DFT results

PBEsol predicts that Cd4Hg2SeSTe4 (space group C222) (+0.5% biaxial strain in the (001) plane) has a mean atomic volume of 31.7 Å³ per atom.
PBEsol predicts that Eu2Co3RuSi4 (space group C222, orthorhombic) (uniaxial strain ε = +1% along [010]) has a mean atomic volume of 15.4 Å³ per atom.
EAM (force field) gives Au8Ag (space group I4/mmm) (+0.5% uniaxial strain along [110]) a mean atomic volume of 17.2 Å³ per atom.
PET-MAD-S 1.6 (machine-learned potential) gives rock salt gallium monoarsenide a mean atomic volume of 18.9 Å³ per atom. Experimentally, GaAs (F-43m) has a volume of 22.59 Å³/atom (diffraction).
PBEsol predicts that Na4WO5 (space group I4, tetragonal) has a mean atomic volume of 12.6 Å³ per atom.
r2SCAN gives CsAlAsH (space group P3m1) (+0.8% biaxial strain in the (0001) plane) a mean atomic volume of 25.0 Å³ per atom.
PBEsol gives ordered Sn0.5Ge0.5Se (space group Fd-3m, cubic) a mean atomic volume of 23.7 Å³ per atom.
SevenNet-0 (machine-learned potential) gives CaMn2As2 (space group P4/nmm, tetragonal) (remark: not the ground state) a mean atomic volume of 18.3 Å³ per atom.
PBEsol predicts that Li2CaAsP (space group Fmm2, orthorhombic) (chemically ordered, I4mm) (remark: doubtful: it relaxed to a cell whose proportions differ from the given one's by over 8%) has a mean atomic volume of 17.9 Å³ per atom.
PBEsol gives Pb3Cd2S3Te2 (space group R3m) (-1.5% uniaxial strain along [1-100]) a mean atomic volume of 26.0 Å³ per atom.
PET-OMat-S (machine-learned potential) predicts that CdBe3S3Te (space group R3m, rhombohedral) has a mean atomic volume of 19.1 Å³ per atom.
r2SCAN predicts that In4GaN4Bi (space group R3m, rhombohedral) has a mean atomic volume of 18.9 Å³ per atom.
rev-vdW-DF2 gives B3N2P (space group Fmm2, orthorhombic) a mean atomic volume of 11.4 Å³ per atom.
PET-OMAD-S (machine-learned potential) gives In4CdS3 (space group P2/c, monoclinic) a mean atomic volume of 22.9 Å³ per atom.
r2SCAN predicts that NiCu2 (space group C2/m, monoclinic) (P = 16 GPa) has a mean atomic volume of 10.3 Å³ per atom.
MACE-MPA-0 (machine-learned potential) gives Ni3Au (space group Pm-3m) a mean atomic volume of 12.7 Å³ per atom.
r2SCAN gives BeCdSe2 (space group I-42d, tetragonal) a mean atomic volume of 22.2 Å³ per atom.
PBEsol gives HfSiC2 (space group R3m, rhombohedral) a mean atomic volume of 12.9 Å³ per atom.
GFN1-xTB (tight binding) gives Ti4N3 (space group I4/mmm, tetragonal) (P = 10 GPa) a mean atomic volume of 10.0 Å³ per atom.
optPBE-vdW gives OsP6O12 (space group R-3) a mean atomic volume of 14.7 Å³ per atom.
PET-MAD-S 1.6 (machine-learned potential) gives La2IrIn8 (space group P4/mmm, tetragonal) (uniaxial strain ε = +1% along [110]) a mean atomic volume of 25.0 Å³ per atom. Experiment gives unstrained La2IrIn8 (P4/mmm) a volume of 24.79 Å³/atom (293 K, diffraction).
r2SCAN predicts that Ag2PdAuSn2 (space group P4/nmm, tetragonal) has a mean atomic volume of 19.4 Å³ per atom.
r2SCAN gives BaSrCrSnO6 (space group F-43m) (+3% biaxial strain in the (001) plane) a mean atomic volume of 13.2 Å³ per atom.
r2SCAN gives Fe7Mn3 (space group P3m1, trigonal) (remark: doubtful: the cells may be in different spin or electronic states, so their differences needn't come from the stated change) a mean atomic volume of 10.0 Å³ per atom.
HSE06 gives AgAu2PSe4 (space group I-42m, tetragonal) a mean atomic volume of 24.8 Å³ per atom.
LDA gives Sr4Zn (space group I4/mmm, tetragonal) a mean atomic volume of 36.6 Å³ per atom.
PET-OMat-S (machine-learned potential) gives MoPtGa (space group Cmmm) a mean atomic volume of 15.5 Å³ per atom.
LDA gives Zn3Hg2S4Se (space group I-4m2) a mean atomic volume of 21.1 Å³ per atom.
GFN1-xTB (tight binding) gives Cu7Ag (space group P-6m2) (+0.75% biaxial strain in the (10-10) plane) a mean atomic volume of 14.7 Å³ per atom.
r2SCAN gives Ti8Co4SnSb3 (space group Cm, monoclinic) a mean atomic volume of 17.0 Å³ per atom.
GFN1-xTB (tight binding) predicts that tungsten(IV) selenide (space group P-6m2, hexagonal) (-3% (0001) biaxial strain) (remark: doubtful: it relaxed to a cell whose proportions differ from the given one's by over 8%) has a mean atomic volume of 18.4 Å³ per atom. Experimentally, unstrained WSe2 (P63/mmc) has a volume of 20.15 Å³/atom (diffraction).
CHGNet 0.3.0+D3(BJ) (machine-learned potential) predicts that C6H4S4 (space group P-1) has a mean atomic volume of 14.5 Å³ per atom. As measured, C6H4S4 (P-1) has a volume of 14.46 Å³/atom (100 K, diffraction).